Simulation summary

Q: What does GGA-PBE give for wurtzite BN?
A: The Voigt–Reuss–Hill shear modulus is 382.7 GPa, the Hill Young's modulus EH is 854.5 GPa, the elastic stiffness constant C11 is 923.8 GPa, the elastic stiffness constant C12 is 128.0 GPa and the elastic stiffness constant C13 is 57.53 GPa.
Experiment gives BN (hexagonal, P63/mmc) a Young's modulus of 85.22 GPa (ceramic, 297 K, hot-pressed, 97% BN, parallel to molding pressure). Experiment gives BN (zincblende, F-43m) a shear modulus of 399 GPa (single crystal, Brillouin scattering).

Q: What does GGA-PBEsol give for KI (space group Fm-3m)?
A: The Voigt–Reuss–Hill shear modulus is 6.08 GPa, the Hill Young's modulus EH is 15.64 GPa, the elastic stiffness constant C11 is 29.61 GPa, the elastic stiffness constant C12 is 3.45 GPa, the elastic stiffness constant C44 is 3.43 GPa and the polycrystalline Poisson's ratio ν (Hill average) is 0.286.
Experiment gives KI (Fm-3m) a shear modulus of 5.9 GPa (298 K, Hill average of single-crystal elastic constants, ultrasonic), a Young's modulus of 14 GPa, a C11 of 27.1 GPa (ultrasonic pulse technique), a C12 of 4.5 GPa (ultrasonic pulse technique), a C44 of 3.64 GPa (ultrasonic pulse technique) and a Poisson's ratio of 0.288 (rock salt, single crystal, 298 K, Hill average of single-crystal constants, ultrasonic pulse).

Task: estimate the PBE0 result for C (space group Fd-3m, no. 227) (-0.8% biaxial strain in the (001) plane).
Answer: calculated band gap 5.99 eV
Measurements on unstrained C (diamond, Fd-3m) find a band gap of 5.5 eV.

Q: What does GGA-PBE give for W7Mo intermetallic (space group P-4m2, no. 115)?
A: The atomic volume is 16.4 Å^3/atom.

Task: estimate the r²SCAN+D3(BJ) result for Cd3ZnS4 (space group P-4m2).
Answer: me* 0.17 m0

Q: What does GGA-PBEsol give for half-Heusler TaCoSn?
A: The low-frequency dielectric constant is 31.0.

Q: What does PET-OMAD-S (machine-learned potential) give for niobium arsenide (NbAs2) (space group C2/m, no. 12)?
A: The Voigt–Reuss–Hill shear modulus is 74.27 GPa, the Hill Young's modulus EH is 185.6 GPa, the polycrystalline Poisson's ratio ν (Hill average) is 0.249, the aggregate compressional wave velocity VP is 5.424 km/s, the polycrystalline transverse sound velocity is 3.134 km/s and the Debye temperature from elastic constants is 396.9 K.

Q: What does rSCAN give for IrCuAl4 (space group I422) (remark: doubtful: it includes the strain energy of another functional's geometry)?
A: The enthalpy of formation is -0.44 eV/atom.

Task: estimate the r²SCAN result for B2 CuPd (space group Pm-3m, no. 221).
Answer: unscreened plasma energy averaged over polarisation directions 5.964 eV, ρ × λ (directional average) 9.902 10⁻¹⁶ Ω m² and polycrystalline Poisson's ratio ν (Hill average) 0.372

Q: What does r²SCAN give for yttrium gallium nitride (YGaN2) (space group P-4m2, no. 115) (-2% biaxial strain in the (001) plane)?
A: The direction-averaged hole mass mh (harmonic mean) is 1.350 m0, the strain energy is 5.656 meV/atom and the average in-plane stress (σxx + σyy)/2 (tensile > 0) is -3.048 GPa.

Task: estimate the GGA-PBEsol result for YHg (space group Pm-3m) (remark: without LO-TO splitting).
Answer: highest-frequency Γ mode without LO–TO splitting 101 cm⁻¹

Q: What does GGA-PBEsol give for hexagonal TiB2?
A: The elastic stiffness constant C33 is 472.9 GPa, the elastic stiffness constant C44 is 275.4 GPa, the polycrystalline Poisson's ratio ν (Hill average) is 0.121, the aggregate compressional wave velocity VP is 11.67 km/s, the polycrystalline transverse sound velocity is 7.665 km/s and the Debye temperature from elastic constants is 1230 K.
In experiments on it, the C33 is 440 GPa (single crystal), the C44 is 250 GPa (hexagonal, single crystal, 298 K), the Poisson's ratio is 0.1144 (ceramic, hot pressed, 98.9% TiB2, 1% void fraction), the longitudinal speed of sound is 11.3 km/s (ceramic, ultrasonic velocity), the transverse speed of sound is 7000 m/s (ceramic) and the Debye temperature is 1024 K.

Task: estimate the rSCAN result for AlB2-type MoB2.
Answer: average DOS within approximately ±0.4 eV of the Fermi level 0.470 states/eV per atom

Task: estimate the AM05 result for cubic ZnSe.
Answer: calculated band gap 1.39 eV
In experiments on ZnSe (F-43m), the band gap is 2.7 eV (zincblende, 298 K).

Q: What does PET-OMat-S (machine-learned potential) give for WMo5Pt2 (space group P-4m2)?
A: The incompressibility is 252 GPa.

Q: What does GW (G₀W₀@PBE) give for aluminum antimonide (AlSb) (space group F-43m, no. 216)?
A: The calculated minimum direct band gap is 2.345 eV.
Experiment gives it a smallest direct gap of 2.38 eV (sphalerite).

Q: What does GGA-PBEsol give for α-alane (AlH3)?
A: The calculated minimum direct band gap is 2.433 eV.
Experiment gives AlH3 (R-3c) an optical gap of 3.72 eV (powder, UV-vis diffuse reflectance absorption edge).

Q: What does GGA-PBE give for zinc-blende GaP (space group F-43m) (+1.6% biaxial strain in the (001) plane, other dimensions held)?
A: The me* is 0.09 m0.
Experimentally, GaP (F-43m) has an electron mass of 0.254 m_e (n-type, cyclotron mass, B along [100], pulsed-field cyclotron resonance).

Task: estimate the GW (G₀W₀@PBE) result for Ga2AlP2As (space group P3m1, no. 156).
Answer: calculated band gap 2.07 eV

Q: What does rSCAN give for InAl2NAs2 (space group I-4m2, no. 119) (+2% biaxial strain in the (001) plane)?
A: The strain energy is 6.256 meV/atom and the average in-plane stress (σxx + σyy)/2 (tensile > 0) is 2.712 GPa.

Q: What does GGA-PBE give for YAlGe (space group I41md) (remark: doubtful)?
A: The average DOS within approximately ±0.2 eV of the Fermi level is 0.132 states/eV per atom.

Task: estimate the optB88-vdW result for B2 YZn (space group Pm-3m, no. 221).
Answer: atomic volume 22.6 Å^3/atom
Experimentally, YZn (Pm-3m) has a volume of 22.56 Å³/atom (diffraction).

Q: What does MS2 give for lanthanum copper selenide (LaCuSe2) (space group R-3m, no. 166)?
A: The calculated band gap is 2.14 eV.

Task: estimate the r²SCAN result for hafnium niobium nitride (HfNb3N4) (space group P-6m2, no. 187) (remark: without LO-TO splitting).
Answer: highest-frequency Γ mode without LO–TO splitting 650 cm⁻¹

Q: What does GGA-PBEsol give for AlCu intermetallic (space group R-3m, no. 166)?
A: The average DOS within approximately ±0.2 eV of the Fermi level is 0.327 states/eV per atom, the average Fermi velocity is 9.245 10⁵ m/s, the Voigt–Reuss–Hill shear modulus is 45.56 GPa, the Hill Young's modulus EH is 121.3 GPa, the elastic stiffness constant C11 is 162.4 GPa and the elastic stiffness constant C12 is 105.0 GPa.
Experiment gives AlCu (body-centred orthorhombic) a Young's modulus of 138 GPa.

Task: estimate the GGA-PBEsol result for β-NaN3 (at 1.5 GPa).
Answer: atomic volume 13.8 Å^3/atom

Task: estimate the PET-MAD-S 1.6 (machine-learned potential) result for Li (space group Im-3m, no. 229) (-3% biaxial strain in the (001) plane).
Answer: strain energy 0.253 meV/atom and average in-plane stress (σxx + σyy)/2 (tensile > 0) 0.029 GPa

Task: estimate the HSEsol result for GeC (space group R-3m, no. 166) (+2% uniaxial strain along [1-100]).
Answer: calculated minimum direct band gap 2.245 eV

Task: estimate the GGA-PBE result for rock-salt HfN (space group Fm-3m, no. 225).
Answer: average DOS within approximately ±0.4 eV of the Fermi level 0.315 states/eV per atom

Q: What does GGA-PBEsol give for magnesium silicide (Mg2Si) (space group Fm-3m, no. 225) (-2.4% biaxial strain in the (001) plane)?
A: The incompressibility is 65 GPa.
When unstrained Mg2Si (Fm-3m) is measured, the bulk modulus is 55 GPa (Voigt average from measured stiffnesses).

Task: estimate the GGA-PBE result for Al3PSb2 (space group I-4m2, no. 119).
Answer: direction-averaged hole mass mh (harmonic mean) 0.215 m0

Task: estimate the GGA-PBEsol result for Heusler HfPd2Al (space group Fm-3m, no. 225).
Answer: incompressibility 174 GPa